Formula & Symmetry & Case & Theory & Remark & Result & experiment \\
\hline
Ag2SeO4 & Fddd & - & DFT-HSE06 & - & calculated band gap E_g 2.0 eV & - \\
Li₃Fr₂Br₅ & C2/m & - & DFT-r2SCAN & - & average distance from Br to the nearest atom 2.514 Å & - \\
Sb₃AsO₄F₄ & P1 & - & SevenNet-0+D3(BJ) (machine-learned potential) & - & arithmetic mean of the Voigt and Reuss shear moduli 10.71 GPa; modulus of elasticity (Hill average) 26.78 GPa; ν_VRH 0.250 & - \\
SrCs₂Ge₂Se₂S₂ & C2/m & - & DFT-PBEsol & without LO-TO splitting & highest-frequency Γ mode without LO–TO splitting 314 cm⁻¹ & - \\
PbTa₂ & I4/mmm & -3.6% biaxial strain in the (110) plane, other dimensions held & DFT-PBEsol & - & DOS within ~0.2 eV of E_F 0.393 states/eV per atom; Fermi-surface average of v_F 5.257 10⁵ m/s; elastic strain energy 67.81 meV/atom; half-trace of the in-plane stress tensor (compression negative) -17.34 GPa & - \\
InRhIrTi & I4̄m2 & +1% biaxial strain in the (001) plane & DFT-HSE06 & - & calculated band gap E_g 0.0 eV & - \\
B4 magnesium selenide & - & -3% biaxial strain in the (10-10) plane & PBEsol+D3(BJ)+SOC & - & elastic strain energy 8.169 meV/atom; half-trace of the in-plane stress tensor (compression negative) -1.663 GPa & - \\
Pb₂VBr₆ & C2/m & on the lattice of VPb2I6 & rVV10 & - & total magnetic moment per atom 0.3 μ_B/atom & - \\
Y₂NO & R3̄m & - & MACE-MPA-0 (machine-learned potential) & without LO-TO splitting & highest-frequency Γ mode without LO–TO splitting 405 cm⁻¹ & - \\
TiVGe₄ & C2/m & - & PET-OMAD-S (machine-learned potential) & - & arithmetic mean of the Voigt and Reuss shear moduli 70.38 GPa; modulus of elasticity (Hill average) 177.6 GPa; ν_VRH 0.262; isotropic aggregate V_P 5.507 km s⁻¹; transverse elastic wave velocity in the polycrystal 3.128 km s⁻¹; elastic Debye temperature θ_D 420.0 K & - \\
AlGa₂BSb₄ & P4̄2m & - & PET-MAD-S 1.6 (machine-learned potential) & - & mean atomic volume 26 Å^3/atom & - \\
BiLiS₂ & R3̄m & -0.75% biaxial strain in the (0001) plane & r2SCAN+D4 & - & mean atomic volume 21 Å^3/atom & - \\
Ba₃SeTe₂ & P3̄m1 & on the lattice of Pb3SeTe2 & DFT-HSE06 & - & calculated band gap E_g 1.6 eV & - \\
Mg2Zn3S4Te & R3m & - & HISS & - & calculated lowest direct band-gap energy E_dir 1.510 eV & - \\
PtSnS₂Se₂ & C2/m & -1.6% uniaxial strain along [001] & DFT (LDA) & - & calculated lowest direct band-gap energy E_dir 1.008 eV & - \\
ZrIn₂MgN₄ & I4̄2m & - & HSE12 & - & calculated band gap E_g 2.8 eV & - \\
ScRbGeBr₆ & P312 & - & DFT-r2SCAN & - & unit cell dimension a 7.079 Å; lattice parameter c 7.603 Å; theoretical density 3.435 g/cm^3; average nearest-neighbor distance ⟨d_NN⟩ 2.763 Å & - \\
AgYS₂ & P2₁2₁2₁ & - & DFT-PBEsol & - & E_f -1.4 eV per atom & - \\
AlHgIrTi & F4̄3m & - & DFT-r2SCAN & - & E_f -0.4 eV per atom & - \\
orthorhombic cesium lead bromide & - & - & DFT-r2SCAN & - & mean atomic volume 38 Å^3/atom & volume = 39.66 Å³/atom (293 K, diffraction) \\
Rb₂AsOF₅ & I4mm & - & DFT-r2SCAN & without LO-TO splitting & highest-frequency Γ mode without LO–TO splitting 874 cm⁻¹ & - \\
Ti₂CaSrN₄ & P4mm & - & DFT-HSE06 & without LO-TO splitting & highest-frequency Γ mode without LO–TO splitting 861 cm⁻¹ & - \\
CdHgZn2Se4 & P3m1 & at 2 GPa & Stillinger-Weber (force field) & without LO-TO splitting & highest-frequency Γ mode without LO–TO splitting 331 cm⁻¹ & - \\
ZnPb₃SeTe₃ & Amm2 & - & DFT-r2SCAN & - & E_f -0.5 eV per atom & - \\